First-principles data

According to DFT-PBEsol, Li on a lattice site (LiCr) (14-fold site) in Cr (space group Pm-3n, cubic) (1 of 32 replaced) has a DOS within ~0.4 eV of E_F of 0.829 states/eV per atom.
At the DFT (LDA) level, CuLa3O6 (space group P2/m, monoclinic) (remark: doubtful) shows a conduction-band effective mass of 2.10 m0.
According to DFT-HSE06, a substitutional Re impurity at the Sc site (ReSc) in rock-salt ScN (space group Fm-3m, cubic) (1 of 16 replaced) has a substitution energy E_sub of 4.71 eV.
At the BEEF-vdW level, a substitutional Ir impurity at the Nb site (IrNb) in monoclinic NbAlO4 (25% Ir substitution) shows a M_tot per cell of 2 Bohr magnetons and a maximum atom-resolved spin moment of 1.036 Bohr magnetons.
According to DFT-r2SCAN, a substitutional Ni impurity at the Cu site (NiCu) (site 2 of 4) in ζ-Sn3Cu10 (space group P6_3/m, hexagonal) (1 of 20 replaced) has an a-axis length of 7.245 angstrom, a cell length c of 7.888 angstrom, a mean dopant-site bond length (CN = 11) of 2.614 angstrom and a ΔV/V (per-atom volumes) of -0.480 %.
At the r2SCAN+SOC level, the (10-11) Ga2InLa4 surface (space group R-3m, rhombohedral) (8.9 Å slab) shows a surface energy γ of 0.83 J m-2.
As measured, PdSe2 (puckered pentagonal layered, Pbca) has a work function of 4.88 eV (film, 20 layers, Kelvin probe force microscopy). According to DFT-PBEsol, the (010) surface of PdSe2 (space group Pa-3) (9.0 Å film) has an E_vac − E_F of 4.76 eV.
According to DFT-r2SCAN, a substitutional Pb impurity at the Nb site (PbNb) in D022 Al3Nb (space group I4/mmm, tetragonal) (1 of 9 replaced) has a DOS within ~0.4 eV of E_F of 0.263 states/eV per atom.
According to optPBE-vdW, Pd3RuSi2Ge2 (space group Pm, monoclinic) has an average volume per atom of 15.6 Å³/atom.
At the r2SCAN+D3(BJ) level, a sheet of ZrTe2 (space group R-3m, rhombohedral) (4L) shows a cleavage energy E_cl of 0.34 J m-2.
According to DFT-HSE06, a substitutional O impurity at the N site (O_N) (site 3 of 4) in W3V2CN4 (space group Amm2, orthorhombic) (1 of 20 replaced) (remark: doubtful: the average over energy may be far from the value at the Fermi level itself, and can even change the other way) has a DOS within ~0.4 eV of E_F of 0.327 states/eV per atom.
According to DFT-PBEsol, a neutral Gd vacancy in GdInO3 (space group Pnma) (40-atom cell) has a M_tot per cell of 46 Bohr magnetons and a maximum atom-resolved spin moment of 6.857 Bohr magnetons.